At the r2SCAN+U+rVV10 level, Cu5O2(AsO4)2 (P-1) shows an energy of formation of -1.08 eV per atom.
According to DFT-r2SCAN, Ba2SeO5 (I4mm) has an energy of formation of -2.07 eV per atom.
At the DFT-r2SCAN level, Al2Si4Ta3 (C2, monoclinic) shows a net moment of 0.00 μB per atom.
According to DFT-r2SCAN, Ti2PdCu2 (Immm) has a shear modulus of 52 GPa and a Young's modulus of 139 GPa.
At the DFT-r2SCAN level, Ba3Nb2O7 (I4/mmm, tetragonal) shows a bulk modulus of 142 GPa.
At the DFT-r2SCAN level, CPV2 MAX phase shows a volume of 11.0 Å³ per atom.
According to DFT-r2SCAN, a (10-10)-oriented surface of Ga2Hf6Ru (P-62m, hexagonal) has a work function of 4.13 eV.
According to r2SCAN+rVV10, a (20-21)-oriented surface of HfMoP (P-62m, hexagonal) has a surface energy of 2.75 J/m².
At the PBEsol+DMFT at 600 K, paramagnetic level, HfO6V2 (Pbcn, orthorhombic) (double counting: following, bands: pbesol, kelvin: 600) shows a gap of the paramagnet by DMFT of 0.35 eV, a paramagnet's largest lasting local moment along one axis by DMFT of 0.97 μB and a largest instantaneous local moment along one axis by DMFT of 1.55 μB.
At the DFT-r2SCAN level, Ni4P2Zr (P4_2/mnm, tetragonal) shows a volume of 12.0 Å³ per atom.
According to DFT-r2SCAN, a (110)-oriented surface of AuNi4Sc (F-43m, cubic) has a surface energy of 2.05 J/m².
At the DFT-r2SCAN level, the (10-1) surface of Y2PtZn (P21/m) shows a work function of 3.48 eV.
At the r2SCAN+U level, F6HfV (Fm-3m, cubic) (remark: not an altermagnet) shows a spin polarisation of a current along its best direction of 0.00 %, a largest altermagnetic splitting of 0.00 eV and a mean altermagnetic splitting of 0.000 eV.
According to GLLB-SC, ilmenite-type O3TiZn has a computed excess of the least direct gap over the band gap in GLLB-SC of 0.02 eV.
At the DFT-r2SCAN level, CoGaZn (Pmmm, orthorhombic) shows a largest atomic moment of 1.05 μB, a magnetisation of 0.00 T, a size of the spin polarisation at Fermi level of 0.00 % and a lead of parallel spins over the best other order of -36 meV per magnetic atom.
At the rev-vdW-DF2 level, GeSe2 (Ibam, orthorhombic) shows a computed least direct gap of 0.78 eV. Experiment gives GeSe2 (P21/c) a band gap of 2.74 eV (at an unstated temperature).
At the DFT-r2SCAN level, a (151)-oriented surface of CuGa2Ti3 (Cmmm, orthorhombic) shows a work function of 4.08 eV.
According to DFT-r2SCAN, GaLa2Pd (P2_1/m, monoclinic) (non-spin-polarized) has a bulk modulus of 61 GPa.
According to DFT-PBEsol, H4HfNb2 (I4_1/a, tetragonal) has a volume of 9.4 Å³ per atom.
At the DFT-PBEsol level, C3Cr2Nb2 (C2/m, monoclinic) shows a logarithmic mean energy of the phonons that couple of 31.5 meV, a London penetration depth without defects of 68 nm, a coherence length without defects of 378 nm and a product of λ and the phonons' mean square energy of 776 meV².
At the r2SCAN+rVV10 level, ScPt2In (Fm-3m) shows an energy of formation of -1.01 eV per atom.
At the DFT-r2SCAN level, Li5PS (P63/mmc) shows a density of 1.53 g/cm³, an energy above competing phases of 18 meV/atom and a cohesive energy of 3.12 eV/atom.
According to G₀W₀@r2SCAN, AlBa3Sb3 (Cmce, orthorhombic) has a computed excess of the least direct gap over the band gap by G0W0, before the exciton of 0.00 eV.
According to AMSET (on r2SCAN's bands), BaOSeZn (P6_3mc, hexagonal) has a mobility of electrons in the cell of 90.7 cm²/(V s) and a mobility of holes in the cell of 13.7 cm²/(V s).
According to the RPA on formation and cohesion (on r2SCAN's orbitals), Be2MgTe3 (Cmc2_1, orthorhombic) has a formation energy by the RPA of -0.71 eV per atom and a cohesive energy by the RPA of 3.11 eV per atom.
According to r2SCAN+rVV10, LiNiSbO4 (P4122) has a volume of 11.0 Å³ per atom.
At the DFT-r2SCAN level, Mo3Mn3B4 (Amm2) (remark: the magnetic order is undecided) shows a net moment of 0.00 μB per atom.
According to r2SCAN+rVV10, a (10-1)-oriented surface of Cl6K2Te (P2_1/c, monoclinic) has a surface energy of 0.20 J/m².
According to DFT-r2SCAN, a (010)-oriented surface of Al5Mn (C2/m, monoclinic) has a work function of 4.04 eV.
At the DFT-r2SCAN level, SiSr2Zn3 (Cm, monoclinic) shows an energy of formation of -0.33 eV per atom.
At the DFT-r2SCAN level, a (201)-oriented surface of C3Mo2V2 (C2/m, monoclinic) shows a surface energy of 2.31 J/m².
At the DFT-HSE06 level, Mg3MnNi3O8 (R-3m, rhombohedral) shows a volume of 9.7 Å³ per atom.